Formula, Symmetry, System, Method, Remark, Result, experiment
NaZnCO3F, P-6m2, at p = 2 GPa, HSE06@PBE, -, theoretical bandgap energy 4.01 eV, -
Ga4TeSeS2, P3m1, -, r2SCAN+D3(BJ), doubtful: it includes the strain energy of another functional's geometry, formation enthalpy -0.64 eV/atom, -
CoPt2NiSi4, Pm, -, DFT (PBEsol), -, "lattice constant a 5.305 Å; unit cell dimension b 3.409 Å; cell parameter along the c axis 5.832 Å; ρ_calc 9.762 g cm⁻³; average nearest-neighbor distance ⟨dNN⟩ 2.306 Å; ∠(a, c) of the conventional cell 90.14 deg", -
HgVF6, P4_2/mcm, -, PBE+U, -, mean atomic volume 13.3 Å3/atom, -
HfCo2Si2, I4/mmm, -, DFT (PBE), -, formation enthalpy -0.76 eV/atom, -
BiSbS4, P-6m2, -, DFT (r2SCAN), -, theoretical bandgap energy 0.00 eV, -
GaB3N2P2, Pmm2, at p = 2 GPa, rVV10, -, lattice constant a 3.069 Å; unit cell dimension b 6.465 Å; cell parameter along the c axis 5.360 Å; ρ_calc 2.999 g cm⁻³; average nearest-neighbor distance ⟨dNN⟩ 1.615 Å; minimum distance from P to its nearest neighbors 1.798 Å, -
Mg2CdZnO4, Pm, -, DFT (PBEsol), -, formation enthalpy -1.96 eV/atom, -
Mg3Sb2, Pn-3m, -, DFT (PBEsol), -, mean atomic volume 28.7 Å3/atom, Mg3Sb2 (P-3m1): volume = 26.18 Å³/atom (diffraction)
cubic SrZrO3, -, -, DFT (PBE), without LO-TO splitting, ω_max(Γ) 539 cm^-1, -
YSc4N5, I4/mmm, -, AM05, -, theoretical bandgap energy 0.00 eV, -
LaMnPS, P4/nmm, at p = 4 GPa, DFT-LDA, -, theoretical bandgap energy 0.00 eV, -
Ga5AlSbAs5, Pm, -, DFT (PBE), -, formation enthalpy -0.31 eV/atom, -
SnGeSi2O8, Pmmm, "[100], [001] shear strain component = +0.75%", RPBE, -, theoretical bandgap energy 1.60 eV, -
Fe9Pt2Pd, P4/mmm, -, DFT (PBE), -, mean atomic volume 13.0 Å3/atom, -
GeSe, -, "freestanding sheet, isotropic in-plane strain of -3%", hybrid DFT (HSE06), -, IP 4.24 eV, -